Computed values

Within r2SCAN, Ca9Ge3O2 (P-3m1) is found to have a cell volume per atom of 23.0 A^3/atom.

Within r2SCAN, Ga3Zn4Co8Ge (C2/m, No. 12) is found to have a cell volume per atom of 11.7 A^3/atom.

Within HSE06, Li13P4N10Br3 (Fm-3m, No. 225) is found to have a cell volume per atom of 11.4 A^3/atom. Experimentally, it has a volume of 11.70 Å³/atom (298 K, diffraction).

TiSr24Ge7O40 (Imm2, No. 44) was studied in r2SCANh, where its cell volume per atom equals 14.8 A^3/atom.